Simulation summary

PBE+D3 predicts that NbCo$_3$ intermetallic (space group P6$_3$mc) has a magnetic moment per atom of 0.48 μB/atom. Experimentally, NbCo3 (C15, Fd-3m) has a saturation moment per atom of 0.128 μB. PBE+U predicts that Fe3Al2Si3O12 (space group Ia-3d) (remark: in its own antiferromagnetic order) has a magnetic moment per atom of 0.00 μB/atom. revTPSS gives gallium niobium sulfide (GaNb$_4$S$_8$) (space group F$\bar{4}$3m) a magnetic moment per atom of 0.00 μB/atom. BEEF-vdW gives L21 MnFe$_2$Si (remark: in its own antiferromagnetic order) a magnetic moment per atom of 0.00 μB/atom. In experiments on it, the saturation moment per atom is 0.625 μB (isothermal magnetization at 100 K). r²SCAN+D3 predicts that Ni3P (space group I-4) has a magnetic moment per atom of 0.00 μB/atom. BLYP predicts that full-Heusler SnVFe$_2$ (remark: in its own antiferromagnetic order) has a magnetic moment per atom of 0.00 μB/atom. DFT-LDA predicts that hexagonal Pd$_2$Ge (space group P$\bar{6}$2m) has a magnetic moment per atom of 0.00 μB/atom. SCAN predicts that spinel manganese thiochromite (space group Fd$\bar{3}$m) has a magnetic moment per atom of 0.14 μB/atom. When it is measured, the saturation moment per atom is 0.186 μB (spinel, low temperature, canted Mn sublattice). PBE+D3 predicts that hexagonal close-packed lutecium has a magnetic moment per atom of 0.00 μB/atom. r²SCAN+D3 predicts that CsMnBr3 (space group P63/mmc) (remark: in its own antiferromagnetic order) has a magnetic moment per atom of 0.00 μB/atom. r²SCAN+D4 gives L12 Pt$_3$Co a magnetic moment per atom of 0.77 μB/atom. As measured, it has a saturation moment per atom of 0.7 μB. optB88-vdW predicts that Heusler AlNbNi$_2$ has a magnetic moment per atom of 0.00 μB/atom. optB86b-vdW gives zincochromite (zinc chromite) (remark: in its own antiferromagnetic order) a magnetic moment per atom of 0.00 μB/atom. optB88-vdW gives Fe$_2$BP$_3$O$_{12}$ (space group P6$_3$/m) (remark: in its own antiferromagnetic order) a magnetic moment per atom of 0.00 μB/atom. HSE06+D3 predicts that CaC2-type cerium dicarbide (remark: in its own antiferromagnetic order) has a magnetic moment per atom of 0.00 μB/atom. r²SCANh predicts that dimolybdenum trisulfide (space group P2$_1$/m) has a magnetic moment per atom of 0.07 μB/atom.